| Formula | Symmetry | System | Method | Remark | Result | measured |
|---|---|---|---|---|---|---|
| K6MgCl8 | Fm-3m | - | hybrid DFT (HSE06) | - | calculated lowest direct bandgap 6.30 eV | - |
| Cu2Al2SeS3 | C2 | - | hybrid DFT (HSE06) | - | calculated band gap 2.85 eV | - |
| Zn4BeS5 | I-4 | - | hybrid DFT (HSE06) | - | calculated band gap 3.88 eV | - |
| NbFeB | Cmcm | - | DFT (r2SCAN) | - | volume per atom 11.6 Å³/atom | NbFeB (P-62m): volume 11.22 Å³/atom (diffraction) |
| Rb2PtAs2 | Cmcm | - | G0W0@HSE06 with spin-orbit coupling | - | signed inversion gap at the G0W0 level (negative when bands are inverted) 1.53 eV; G₀W₀ margin of the topological class 1.53 eV | - |
| Fe8Co2Cu | C2/m | (201) surface | DFT (r2SCAN) | - | WF 4.09 eV | - |
| Cr2O(PO4) | C2/c | transition: Néel | HSE06 fit to orders | - | mean-field T_N from exchange constants fitted to magnetic orderings in HSE06 426 K; Curie-Weiss temperature from HSE06 energy mapping -433 K; spin-wave bandwidth (HSE06, total-energy mapping) 67 meV; HSE06 magnon velocity v_m by the energy-mapping method 17.5 km s⁻¹ | - |
| MnNiSi2 | P21 | - | r2SCAN+DMFT at 600 K with a fixed double counting | - | magnetic-ion contribution to the states at the poorer edge of the DMFT gap (0 if there is no gap or a wide band sets it) 0.00 % | - |
| CsSb2S4 | P-1 | - | DFT (r2SCAN) | - | volume per atom 29.9 Å³/atom | - |
| GaV3O9 | C2/c | - | derived from G0W0@HSE06 | - | E_g(G0W0) − E_g(HSE06) 0.95 eV | - |
| olivine-type Mn2SiS4 | Pnma | - | DFT (r2SCAN) | - | volume per atom 19.7 Å³/atom | volume 20.00 Å³/atom (diffraction) |
| ScSbTe3 | Pnma | - | hybrid DFT (HSE06) | - | calculated band gap 1.19 eV | - |
| PtSnS | P213 | - | HSE06, with r2SCAN's spin-orbit correction | - | calculated bandgap of the PV cell absorber 1.10 eV | - |
| CeOs2B2 | Fddd | - | DFT (r2SCAN) | - | volume per atom 14.9 Å³/atom | - |
| CdAl4As4S | R3m | - | DFT (r2SCAN) | - | electronic part of the relative permittivity at the r²SCAN level 7.67 | - |
| Zr5Al3N | P63/mcm | (10-11) slab | DFT (LDA) | - | surface energy 2.08 J m⁻² | - |
| Si2Se | Cmcm | - | r2SCANh | - | magnetization M 0.00 μ_B/atom | - |
| LaSiTe3 | P21/c | - | hybrid DFT (HSE06) | - | calculated lowest direct bandgap 2.22 eV | - |
| LiYAsH | P4/nmm | - | diffusion Monte Carlo on cohesion (with LDA's fixed nodes, against r2SCAN+rVV10) | - | cohesive energy correction ΔE_coh from diffusion quantum Monte Carlo -0.06 eV/atom | - |
| LuCo2 | Fd-3m | double counting: fixed, bands: pbesol, kelvin: 600 | PBEsol+DMFT at 600 K with a fixed double counting | - | magnetic-ion contribution to the states at the poorer edge of the DMFT gap (0 if there is no gap or a wide band sets it) 0.00 % | - |
| pilsenite (Bi4Te3) | - | - | r2SCAN+D4 | - | D_calc 8.27 g/cc; E_hull (compound itself excluded from the hull) -6 meV atom⁻¹ | density 8.45 g/cm³ (pilsenite) |
| Al2S3 | Imm2 | - | AFQMC on the volume (against r2SCAN+rVV10) | - | ΔV/V (AFQMC − DFT) -0.2 % | - |
| Th2NiP2 | P63/mmc | - | DFT (r2SCAN) | - | formation energy -1.49 eV/atom | - |
| MnSnO3 | R3c | - | r2SCAN+U | - | bulk modulus B_0 180 GPa | MnSnO3 (perovskite, Pnma): bulk modulus 196 GPa (high-pressure phase, extrapolated to zero pressure, diamond-anvil powder XRD) |
| TiNiB3 | Cmcm | - | DFT (r2SCAN) | the magnetic order is undecided | magnetization M 0.06 μ_B/atom | - |
| AgCuZnGeTe4 | I-4 | - | hybrid DFT (HSE06) | - | calculated band gap 0.36 eV | - |
| chalcopyrite-type CuPN2 | - | element: Cu | r2SCAN, harmonic | - | lowest zone-center optical phonon frequency from r2SCAN (imaginary modes shown as negative) 116 1/cm; highest optical phonon frequency at the Gamma point calculated with r2SCAN without LO/TO splitting 1016 1/cm; lowest r2SCAN vibrational frequency among modes that double the unit cell (negative for an imaginary mode) 97 1/cm; wavenumber of the largest imaginary mode at the r²SCAN level (written as negative, 0 if absent) 0 1/cm; highest lattice vibrational frequency from the r2SCAN meta-GGA 1113 1/cm; r²SCAN mean phonon frequency 494 1/cm | - |
| FeSi-type RuSi | P213 | (211) surface | DFT (r2SCAN) | may be polar | surface energy 2.51 J m⁻² | - |
| Fe2Ni3 | P4/mmm | - | DFT (r2SCAN) | - | exothermicity of reaction with solid S 1.05 eV per S atom; first-step sulfur uptake by weight of starting material 11.1 % | - |
| AlRu2O6 | P321 | - | DFT (r2SCAN) | - | modulus of elasticity in shear 134 GPa; Young's modulus 340 GPa | - |
| HfMn | Pm-3m | - | DFT (r2SCAN) | the magnetic order is undecided | maximum local moment m_max 3.28 μ_B; magnetization 0.77 T; abs(P(E_F)) 59 %; FM stabilisation energy against the most favourable competing order 4 meV per magnetic atom | - |
| BaVO3 | Pm-3m | - | DFT (r2SCAN) | - | magnetization M 0.20 μ_B/atom | - |